{"compound": "distrontium iridium tetroxide", "space_group": "No. 123", "method": "HLE16", "largest local magnetic moment (spin contribution) [μB]": 1.629, "measured": "Sr2IrO4 (tetragonal layered perovskite, I41/acd): ordered moment = 0.208 μB (single crystal, for Ir, 4 K, single-crystal neutron diffraction)"}
{"compound": "Mg5Y", "space_group": "No. 123", "method": "WC", "volume [Å³/atom]": 23.7}
{"compound": "LiCa2AgCl6", "space_group": "R3", "system": "+2% biaxial strain in the (0001) plane", "method": "optPBE-vdW", "electron effective mass m* [m_e]": 0.55}
{"compound": "Sn7Ge4Si", "space_group": "No. 156", "method": "PET-OMat-S (machine-learned potential)", "G_VRH [GPa]": 23.77, "VRH Young's modulus [GPa]": 59.93, "elastic stiffness coefficient c11 [GPa]": 75.80, "elastic stiffness coefficient c12 [GPa]": 25.25, "elastic stiffness coefficient c13 [GPa]": 21.99, "elastic stiffness coefficient c33 [GPa]": 86.01}
{"compound": "Hf2TaSe6", "space_group": "No. 148", "system": "biaxial ε_∥ = -0.8%, (0001) plane", "method": "r2SCAN+D3(BJ)", "D(E) averaged from about 0.2 eV below to about 0.2 eV above E_F [states/eV per atom]": 0.383, "E_strained − E_unstrained [meV atom⁻¹]": 1.577, "average in-plane stress (tensile positive) [GPa]": -1.295}
{"compound": "HgSnSeTe", "space_group": "P63mc", "method": "N12-SX", "calculated energy band gap [eV]": 0.64}
{"compound": "Ta5S8", "space_group": "No. 12", "system": "biaxial ε_∥ = +1.6%, (100) plane", "method": "r2SCAN+D3(BJ)", "volume [Å³/atom]": 18.3}
{"compound": "Ti4Co3IrAs4", "space_group": "No. 215", "method": "HSE06", "volume [Å³/atom]": 14.8}
{"compound": "Mg3LuTi2N3O3", "space_group": "C2/m", "method": "HSE06", "D(E) averaged from about 0.4 eV below to about 0.4 eV above E_F [states/eV per atom]": 0.187}
{"compound": "molybdenum(III) oxide", "space_group": "No. 167", "method": "PBEsol+DMFT", "largest local d moment surviving at long times in the paramagnet [μB]": 0.023, "maximum instantaneous local moment of a d shell [μB]": 1.628, "ratio of the quasiparticle effective mass to the band mass": 1.138}
{"compound": "BaMn4O7", "space_group": "P63/m", "method": "SevenNet-0 (machine-learned potential)", "remark": "not the ground state", "bulk elastic modulus [GPa]": 90}
{"compound": "wurtzite aluminum phosphide", "space_group": "No. 186", "system": "biaxial ε_∥ = -2.25%, (0001) plane", "method": "GFN1-xTB (tight binding)", "volume [Å³/atom]": 20.8}
{"compound": "Y4HfNi5", "space_group": "No. 123", "method": "PBEsol", "volume [Å³/atom]": 17.9}
{"compound": "Ti8MoWCo6", "space_group": "No. 139", "method": "MACE-MPA-0 (machine-learned potential)", "lowest Γ-point phonon frequency excluding acoustic modes (imaginary reported as negative) [1/cm]": 62.31}
{"compound": "FePt2Zn", "space_group": "No. 47", "system": "parallel spins", "method": "HSE06", "calculated energy band gap [eV]": 0.00}
{"compound": "MgZnO2", "space_group": "Cm", "system": "-1.6% biaxial strain in the (001) plane", "method": "PBEsol", "remark": "doubtful", "hole effective mass m_h* harmonically averaged over directions [m_e]": 0.955}
{"compound": "Li2SiSO6", "space_group": "No. 146", "method": "MS2", "hole effective mass m_h* harmonically averaged over directions [m_e]": 3.384}
{"compound": "Ca4ZnS5", "space_group": "R-3m", "system": "on the lattice of Ca4ZnSe5", "method": "HSE06", "calculated energy band gap [eV]": 3.14}
{"compound": "Zr2N2O", "space_group": "No. 139", "system": "biaxial ε_∥ = +3%, (100) plane", "method": "GLLB-SC", "remark": "doubtful", "electron effective mass m* [m_e]": 0.48}
{"compound": "Sc6LuGaO", "space_group": "F-43m", "system": "on the lattice of Y6LuGaO", "method": "HSE06", "D(E) averaged from about 0.2 eV below to about 0.2 eV above E_F [states/eV per atom]": 0.506}
{"compound": "Sc4BiS3", "space_group": "No. 139", "system": "+2% [110] uniaxial strain, lateral dimensions fixed", "method": "r2SCAN", "D(E) averaged from about 0.2 eV below to about 0.2 eV above E_F [states/eV per atom]": 0.490, "E_strained − E_unstrained [meV atom⁻¹]": 3.417, "uniaxial stress (tension positive) [GPa]": 2.775}
{"compound": "C7H7ClO4", "space_group": "No. 2", "system": "+4.5% (010) biaxial strain, out-of-plane dimension fixed", "method": "PET-OMat-S+D3(BJ) (machine-learned potential)", "E_strained − E_unstrained [meV atom⁻¹]": 2.973, "average in-plane stress (tensile positive) [GPa]": 0.799}
{"compound": "gallium(II) sulfide", "space_group": "No. 166", "system": "-1.2% strain applied along the [11-20] axis", "method": "HSE06+D3", "electron effective mass m* [m_e]": 0.52}
{"compound": "Pb2SnNb3O9", "space_group": "Cmmm", "system": "+2.25% shear strain between [100] and [001]", "method": "r2SCAN", "average nearest-neighbour interatomic distance [angstrom]": 2.188, "shortest bond length from Sn to its first coordination sphere [angstrom]": 2.845, "maximum first-shell bond length around tin [angstrom]": 2.889}